## tetragonal MnO$_2$ in P4$_2$nm, no. 102
PBEsol results
net magnetization: 0.00 μ_B/atom

## EuTiO3 in Pm-3m, +2.4% biaxial strain in the (110) plane
rSCAN results
net magnetization: 1.38 μ_B/atom
experimental value: unstrained EuTiO3 (perovskite, slightly tetragonal at low temperature, I4/mcm): saturation moment per atom = 1.346 μB (powder, SQUID magnetometry)

## orthorhombic Fe$_3$Co in Cmmm, no. 65, -3% uniaxial strain along [010]
LDA results
net magnetization: 2.25 μ_B/atom
experimental value: unstrained Fe3Co (phase not stated): saturation moment per atom = 2.5 μB (approximate peak value of Fe-Co alloys near this composition)

## hexagonal Zr$_2$VN in P6$_3$/mmc, no. 194, on the lattice of Zr2AlN
RPBE results
net magnetization: 0.41 μ_B/atom